Calculated properties

Within r2SCAN, α-Ti [P63/mmc] is found to have a volume of 17 Å^3/atom. Experiment gives it a volume of 17.66 Å³/atom (diffraction).

Within RPBE, In1 N1 is found to have a volume of 16 Å^3/atom. Experimentally, it has a volume of 15.39 Å³/atom (diffraction).

Hf1 O8 Zr3 [Pm] was studied in PBE, where its volume equals 12 Å^3/atom.

B2 NiZn (-3.6% uniaxial deformation along [001]) was studied in MACE-MPA-0 (machine-learned potential), where its volume equals 12 Å^3/atom. Experiment gives unstrained NiZn (Pm-3m) a volume of 12.30 Å³/atom (diffraction).

CsCl-type CsI [Pm-3m] (at 4.5 GPa) was studied in PBEsol+D3(BJ), where its volume equals 36 Å^3/atom. Experiment gives CsI (Pm-3m) at ambient pressure a volume of 47.62 Å³/atom (diffraction).

Within PET-OMat-S (machine-learned potential), PdCo [P-3m1] (remark: not the ground state) is found to have a volume of 13 Å^3/atom.

TaW7 [C2/m] (-0.75% biaxial strain in the (001) plane) was studied in PBEsol, where its volume equals 16 Å^3/atom.

Within PET-MAD-S 1.6 (machine-learned potential), Ge2 Si3 [R-3m] is found to have a volume of 21 Å^3/atom.

Al1 As1 Ga1 N1 [P3m1] (+1.2% uniaxial deformation along [11-20]) was studied in PBEsol, where its volume equals 16 Å^3/atom.

Zr3VC4 [Pm-3m] (+1% biaxial strain in the (110) plane) was studied in PET-OMat-S (machine-learned potential), where its volume equals 12 Å^3/atom.

Al1 Ga1 In2 Se6 [R3] was studied in PBEsol, where its volume equals 23 Å^3/atom.

Within PET-OMat-S (machine-learned potential), Cr1 N2 Ta1 [P3m1] is found to have a volume of 12 Å^3/atom.